{"compound": "Li1 Pd2 Sn1", "space_group": "Fm-3m", "system": "(110) slab, 4.5 Å thick", "method": "PET-OMAD-S (machine-learned potential)", "surface energy per unit area [J m⁻²]": 0.95}
{"compound": "ilmenite sodium metaantimonate", "space_group": "R-3", "experimental value": "band gap 3.6 eV (ilmenite)", "method": "r²SCAN", "theoretical lowest direct band-gap energy E_dir [eV]": 3.732}
{"compound": "Cu1 Ti1", "space_group": "P-6m2", "system": "(11-20) slab, 8.1 Å thick", "method": "BLYP", "work function [eV]": 2.47}
{"compound": "Ga1 In1 S1 Se1", "space_group": "P63mc", "system": "2D sheet, 2L", "method": "PBE+D3(BJ)", "theoretical VBM–CBM gap [eV]": 1.21}
{"compound": "2H-tantalum disulphide", "system": "2D sheet, 3L", "experimental value": "TaS2 (P63/mmc): work function 5.6 eV", "method": "optB86b-vdW", "work function [eV]": 6.12}
{"compound": "carborundum", "space_group": "P63/mmc", "system": "(10-10) slab, 7.5 Å thick", "method": "PBE+D3(BJ)", "DOS near EF (about ±0.2 eV) [states/eV per atom]": 0.443}
{"compound": "InGaNSb", "space_group": "P3m1", "system": "(11-20) surface, 5.8 Å film", "method": "RPBE+D3", "remark": "doubtful: it includes the strain energy of another functional's geometry", "surface energy per unit area [J m⁻²]": 0.47}
{"compound": "Ge7Si", "space_group": "C2/m", "method": "GGA-PBEsol", "theoretical lowest direct band-gap energy E_dir [eV]": 0.190}